Crystal	Symmetry	Case	experiment	Theory	Remark	Result
tetragonal RuCuGa₂	No. 123	-	-	MS1	-	cell volume per atom 13.2 Å³ per atom
orthorhombic HfVCN	No. 31	-	-	r²SCAN+D3(BJ)	-	formation energy from the elements -0.91 eV/atom
hexagonal HfTa₂	No. 191	-	-	HISS	-	cell volume per atom 20.0 Å³ per atom
rhombohedral GeBiSe₃	No. 148	-	-	PET-OMat-S+D3(BJ) (machine-learned potential)	-	K0 29 GPa
monoclinic TiAl	No. 11	-	-	HSEsol	-	density of states within about 0.2 eV of the Fermi energy 0.572 states/eV per atom
Y2ZrN3	P-3m1	at 4 GPa	-	MS-B86bl	-	cell volume per atom 13.4 Å³ per atom
orthorhombic Rb₂ZnI₃Cl	No. 71	-	-	LDA	-	conduction-band effective mass 0.41 m_e
trigonal AlSiO₃	No. 162	-	-	GGA-PBEsol	-	harmonic mean of the directional hole effective masses 0.814 m_e; VRH shear modulus G 89.02 GPa; modulus of elasticity (Hill average) 224.5 GPa; elastic modulus C11 358.0 GPa; elastic modulus C12 95.83 GPa; elastic modulus C13 73.43 GPa
orthorhombic AgBiSCl₂	No. 63	-	volume 24.02 Å³/atom (diffraction)	LDA	-	cell volume per atom 22.3 Å³ per atom
tetragonal CoCu₈	No. 139	-	-	r²SCAN+rVV10	-	cell volume per atom 11.3 Å³ per atom
orthorhombic Mo₂SiC	No. 44	-	-	GGA-PBEsol	without LO-TO splitting	maximum zone-center phonon frequency (no LO-TO splitting) 544 cm⁻¹
CaYSn2	P4/mmm	-	-	HSE	without LO-TO splitting	maximum zone-center phonon frequency (no LO-TO splitting) 199 cm⁻¹
rhombohedral SrAg₆F₈	No. 148	-3% uniaxial strain along [1-100]	-	r²SCAN	without LO-TO splitting	maximum zone-center phonon frequency (no LO-TO splitting) 366 cm⁻¹
Ba2IrZnO6	Fm-3m	at 6 GPa	-	MS-B86bl	not the ground state	cell volume per atom 13.1 Å³ per atom
monoclinic Ba₂N₂F	No. 15	-1% biaxial strain in the (001) plane	-	r²SCAN	without LO-TO splitting	maximum zone-center phonon frequency (no LO-TO splitting) 1320 cm⁻¹
tetragonal Mg₅Au	No. 123	-	-	r²SCAN	-	c-axis resistivity–mean free path product 11.05 10⁻¹⁶ Ω m²
delafossite AgAlO2	R-3m	at 1.5 GPa	AgAlO2 (3-layer polytype, R-3m) at ambient pressure: band gap 3.2 eV (powder, diffuse reflectance)	HSE	-	calculated band gap 2.89 eV
omega-phase Ti	-	+1.2% uniaxial strain along [1-100]	unstrained Ti (P63/mmc): volume 17.64 Å³/atom (diffraction)	SG4	-	cell volume per atom 16.6 Å³ per atom
orthorhombic Cs₂CaICl₃	No. 71	-	-	HSE	doubtful: it includes the strain energy of another functional's geometry	formation energy from the elements -2.14 eV/atom
CdGa4Bi4Te	R3m	+1.5% biaxial strain in the (11-20) plane	-	r²SCAN	-	strain perpendicular to the (11-20) plane -0.989 %
tetragonal Mg₃GeSe₄	No. 121	-	-	r²SCAN+rVV10	-	calculated minimum direct energy gap 2.111 eV
tetragonal SnPbTi₂O₆	No. 107	-	-	GGA-PBEsol	-	static dielectric constant ε0 48.6
wurtzite MgS	No. 186	-	MgS (Fm-3m): density 2.68 g/cm³ (pycnometry)	HSE	-	mass per unit volume 2.063 g/cm³; mean nearest-neighbor separation 2.450 angstrom; average distance between S and its 4 nearest neighbours 2.452 angstrom
tetragonal GaAl₂As₃	No. 119	-	-	LDA	-	calculated band gap 1.25 eV
trigonal LaMnNbO₆	No. 149	-	-	MS0	doubtful	conduction-band effective mass 4.17 m_e
tetragonal Hg₄SeSPo₂	No. 82	-	-	PET-MAD-S 1.6+D3(BJ) (machine-learned potential)	without LO-TO splitting	maximum zone-center phonon frequency (no LO-TO splitting) 224 cm⁻¹
orthorhombic WVSiGe₃	No. 38	-	-	GGA-PBEsol	-	K0 179 GPa
Sn2OH2	C2/m	on the lattice of Sn2OF2	-	r²SCAN+rVV10	-	mean nearest-neighbor separation 1.978 angstrom; average nearest-neighbor distance at the 2-coordinate H site 2.022 angstrom
CuAgZnGeS4	I-4	+3.38% shear strain between [110] and [001]	-	PBEsol+D3(BJ)	-	calculated band gap 0.37 eV
tetragonal Ca₂In₂O₅	No. 121	-	-	r²SCAN	-	cell volume per atom 14.7 Å³ per atom
tetragonal AgHg₂BS₄	No. 82	-	-	GGA-PBEsol	doubtful	harmonic mean of the directional hole effective masses 0.164 m_e
trigonal SrCaAu₂Zn₂	No. 164	-	-	r²SCAN	-	cell volume per atom 23.3 Å³ per atom